Simulation summary

Hf2TiSSe5 [P3m1]
functional: HSE06+D3(BJ)
computed width of the largest electronic gap close to E_F: 0.569 eV
computed ε(lowest unoccupied) − ε(highest occupied): 0.569 eV

ordered In₀.₅Al₀.₅Sb [P4̄m2, tetragonal], V_In× defect, 32-atom supercell
functional: hybrid DFT (HSE06)
computed width of the largest electronic gap close to E_F: 0.849 eV
computed ε(lowest unoccupied) − ε(highest occupied): 0.000 eV

6H-ZnS, As_Zn defect (site 2 of 3), site fraction 1/24
functional: MS-PBEl
computed width of the largest electronic gap close to E_F: 1.357 eV
computed ε(lowest unoccupied) − ε(highest occupied): 0.000 eV
measured: undoped ZnS (6H, P63mc): band gap 3.84 eV

Cu₂ZnSnSSe₃ [P1, triclinic], Pb_Sn defect, site fraction 1/4
functional: hybrid DFT (HSE06)
remark: doubtful
computed width of the largest electronic gap close to E_F: 0.365 eV
measured: Cu2ZnSn(S0.25Se0.75)4 (alloy, kesterite, I-4): optical gap 1.1 eV (film, solar cell absorber, S/(S+Se) ratio by EDS, external quantum efficiency)

Ba5Nb4O15 [P-3m1], Cd substituting for Nb (3-fold site), 1 in 4
functional: revM06
remark: doubtful: the moment doesn't fit the electron count, so bands are partly filled on this k-mesh
computed width of the largest electronic gap close to E_F: 2.641 eV
computed ε(lowest unoccupied) − ε(highest occupied): 0.000 eV
total magnetic moment per cell: 1.222 Bohr magnetons
max. atomic spin moment m_s: 0.380 Bohr magnetons
measured: undoped Ba5Nb4O15 (P-3m1): band gap 3.78 eV (powder, diffuse reflectance)

Cd5HgSe6 [R3]
functional: DFT (PBEsol)
computed width of the largest electronic gap close to E_F: 0.259 eV
computed ε(lowest unoccupied) − ε(highest occupied): 0.259 eV

Cd₃Zn₅S₂Te₆ [Cm, monoclinic]
functional: DFT (PBEsol)
computed width of the largest electronic gap close to E_F: 0.319 eV
computed ε(lowest unoccupied) − ε(highest occupied): 0.319 eV

magnesium molybdenum oxide (Mg₂Mo₃O₈) [P6₃mc, hexagonal], Cd_Mg defect (6-fold site), site fraction 1/4
functional: hybrid DFT (HSE06)
remark: doubtful: a label or description may not fit the structure that was computed
computed width of the largest electronic gap close to E_F: 1.808 eV
computed ε(lowest unoccupied) − ε(highest occupied): 1.808 eV

ordered GaAs₀.₂₅Sb₀.₇₅ [I4̄2m, tetragonal], Se_As defect, site fraction 1/4
functional: DFT (r2SCAN)
computed width of the largest electronic gap close to E_F: 0.283 eV
computed ε(lowest unoccupied) − ε(highest occupied): 0.000 eV
measured: undoped GaAs0.25Sb0.75 (alloy, F-43m): band gap 0.68 eV (polycrystal, 300 K, optical)

RbTlBr3 [R-3], Hg substituting for Tl (site 1 of 2), 1 in 6
functional: DFT (r2SCAN)
computed width of the largest electronic gap close to E_F: 1.249 eV
computed ε(lowest unoccupied) − ε(highest occupied): 0.000 eV

barium lanthanum tantalum oxide (Ba₂LaTaO₆) [C2/m, monoclinic], Hf_La defect, site fraction 1/4
functional: hybrid DFT (HSE06)
remark: doubtful: a missing or small moment may come from starting with too little spin, or none
computed width of the largest electronic gap close to E_F: 4.650 eV
total magnetic moment per cell: 0.000 Bohr magnetons
max. atomic spin moment m_s: 0.000 Bohr magnetons

strontium tantalum oxide (SrTa₄O₁₁) [P6₃22, hexagonal], Cr_Ta defect (site 1 of 2), site fraction 1/8
functional: DD-RSH-CAM
computed width of the largest electronic gap close to E_F: 2.700 eV
computed ε(lowest unoccupied) − ε(highest occupied): 2.700 eV
total magnetic moment per cell: 1 Bohr magnetons
max. atomic spin moment m_s: 1.533 Bohr magnetons

Pb2ZrTiO6 [R3m], Ta substituting for Ti, 1 in 4
functional: DFT (PBEsol)
computed width of the largest electronic gap close to E_F: 2.653 eV
computed ε(lowest unoccupied) − ε(highest occupied): 0.000 eV

Mg4HfSnO8 [F-43m], neutral H interstitial, 28-atom cell
functional: r2SCAN+rVV10
computed width of the largest electronic gap close to E_F: 2.906 eV
computed ε(lowest unoccupied) − ε(highest occupied): 0.000 eV

InSiTe₃ [P3̄1m, trigonal]
functional: DFT-LDA
computed width of the largest electronic gap close to E_F: 0.266 eV
computed ε(lowest unoccupied) − ε(highest occupied): 0.266 eV

gallium aluminum nitride (Ga₂Al₅N₇) [Imm2, orthorhombic], O_N defect (site 2 of 4), with 7.14% oxygen
functional: DFT (r2SCAN)
remark: doubtful: the cells may differ in a second way, such as a distortion that only some of them made, so their differences needn't come from the stated change
computed width of the largest electronic gap close to E_F: 2.407 eV
computed ε(lowest unoccupied) − ε(highest occupied): 0.000 eV

rubidium silver vanadium selenide (Rb₂AgVSe₄) [Fddd, orthorhombic], Sn_V defect, site fraction 1/4
functional: hybrid DFT (HSE06)
computed width of the largest electronic gap close to E_F: 1.995 eV
computed ε(lowest unoccupied) − ε(highest occupied): 0.000 eV

ScInN2 [C2/c], Si substituting for N (next to 3 In and 3 Sc), 1 in 16
functional: HSEsol
computed width of the largest electronic gap close to E_F: 0.408 eV
computed ε(lowest unoccupied) − ε(highest occupied): 0.000 eV

In2Ga5As5Sb2 [Cm], Sn substituting for Ga (site 5 of 5), 1 in 15
functional: hybrid DFT (HSE06)
computed width of the largest electronic gap close to E_F: 0.307 eV
computed ε(lowest unoccupied) − ε(highest occupied): 0.000 eV

ferroelectric LiTaO₃, Ga_Ta defect, with 12.5% gallium
functional: SOGGA11-X
remark: doubtful
computed width of the largest electronic gap close to E_F: 3.319 eV
measured: undoped LiTaO3 (R3c): band gap 4.64 eV (optical absorption edge)

chalcopyrite AgAlSe₂ [I4̄2d, tetragonal], substitutional vanadium impurity at the silver site, with 25% vanadium
functional: hybrid DFT (HSE06)
computed width of the largest electronic gap close to E_F: 0.963 eV
computed ε(lowest unoccupied) − ε(highest occupied): 0.258 eV
total magnetic moment per cell: 4 Bohr magnetons
max. atomic spin moment m_s: 3.084 Bohr magnetons
measured: undoped AgAlSe2 (I-42d): band gap 2.7 eV (powder, diffuse reflectance)

rubidium gallium chromium oxide (RbGaCr₂O₈) [C2/m, monoclinic], Ca_Rb defect, site fraction 1/4
functional: hybrid DFT (HSE06)
computed width of the largest electronic gap close to E_F: 2.467 eV
computed ε(lowest unoccupied) − ε(highest occupied): 0.460 eV
total magnetic moment per cell: 1 Bohr magnetons
max. atomic spin moment m_s: 0.469 Bohr magnetons

CaAlB₃O₇ [Cmme, orthorhombic]
functional: hybrid DFT (HSE06)
computed width of the largest electronic gap close to E_F: 7.257 eV
computed ε(lowest unoccupied) − ε(highest occupied): 7.257 eV

ordered K₀.₄Li₀.₆I [C2/m, monoclinic], Na_Li defect (4-fold site), site fraction 1/9
functional: hybrid DFT (HSE06)
computed width of the largest electronic gap close to E_F: 4.842 eV
computed ε(lowest unoccupied) − ε(highest occupied): 4.842 eV

Y2In3Al3N8 [P-4]
functional: LAK
computed width of the largest electronic gap close to E_F: 1.855 eV
computed ε(lowest unoccupied) − ε(highest occupied): 1.855 eV

zirconium tin sulfide (ZrSn₃S₈) [P3̄m1, trigonal]
functional: HSE06+D3(BJ)
computed width of the largest electronic gap close to E_F: 1.887 eV
computed ε(lowest unoccupied) − ε(highest occupied): 1.887 eV

cesium rubidium copper antimonide (Cs₄RbCuSb₂) [R3̄m, rhombohedral]
functional: M06
computed width of the largest electronic gap close to E_F: 1.683 eV
computed ε(lowest unoccupied) − ε(highest occupied): 1.683 eV

ordered ZnS₀.₅Se₀.₅ [Cm, monoclinic], Te_S defect (site 1 of 3), site fraction 1/9
functional: hybrid DFT (HSE06)
computed width of the largest electronic gap close to E_F: 2.607 eV
computed ε(lowest unoccupied) − ε(highest occupied): 2.607 eV

scandium palladium silver oxide (Sc₃PdAg₃O₈) [C2/m, monoclinic]
functional: PBE0
computed width of the largest electronic gap close to E_F: 2.967 eV
computed ε(lowest unoccupied) − ε(highest occupied): 2.967 eV

Bi₄As₂S₃ [P3̄m1, trigonal], Ge_As defect, site fraction 1/8
functional: SCAN
computed width of the largest electronic gap close to E_F: 0.516 eV
computed ε(lowest unoccupied) − ε(highest occupied): 0.000 eV

HfGeSi₂O₈ [Immm, orthorhombic], V_Si× defect, 48-atom supercell
functional: DD-RSH-CAM
remark: doubtful
computed width of the largest electronic gap close to E_F: 1.897 eV
total magnetic moment per cell: 4 Bohr magnetons

cesium potassium indium chloride (CsK₂InCl₆) [R3, rhombohedral]
functional: hybrid DFT (HSE06)
computed width of the largest electronic gap close to E_F: 5.205 eV
computed ε(lowest unoccupied) − ε(highest occupied): 5.205 eV